| Crystal | Space group | Case | expt. | Theory | Remark | Result |
|---|---|---|---|---|---|---|
| Li4Ba2Ca2SbAs3 | Cm | - | - | HSE06 | - | volume 25 Å³ per atom |
| Zn2Ge2P2SbAs | P1 | +2.4% biaxial strain in the (001) plane | - | r²SCAN+D3(BJ)-ATM | - | energy relative to the unstrained cell 8.781 meV/atom; mean in-plane stress, positive in tension 2.553 GPa |
| B2NP | R3m | - | - | LDA | - | formation energy -0.6 eV per atom |
| PdCoIn2 | Fm-3m | - | - | HSE12s | without LO-TO splitting | highest zone-center phonon 157 cm⁻¹ |
| InTe (indium monotelluride) | R3m | - | InTe (I4/mcm): band gap = 0.22 eV (polycrystal, optical absorption) | HSE06+D3(BJ) | - | calculated band gap 0.8 eV |
| CsLiZrBr4Cl2 | C2 | - | - | PBEsol | - | bulk modulus 12 GPa |
| CuHg2As2O8 | P-1 | - | - | PBEsol | - | formation energy -0.9 eV per atom |
| LuAuSi | P63mc | on the lattice of LaAuSi | - | OFR2 | - | density of states within about 0.2 eV of the Fermi level 0.431 states/eV per atom |
| Ba3Sc4O9 | R-3 | - | - | MACE-MPA-0 (machine-learned potential) | without LO-TO splitting | highest zone-center phonon 686 cm⁻¹ |
| NaLiSeO4 | I-4 | - | - | r2SCAN | - | formation energy -1.5 eV per atom |
| AlSnS2 (aluminum tin sulfide) | I4/mcm | - | - | LDA | - | density of states within about 0.4 eV of the Fermi level 0.304 states/eV per atom |
| LuBr2I | Cmcm | - | - | OFR2 | - | electron effective mass 0.72 electron masses |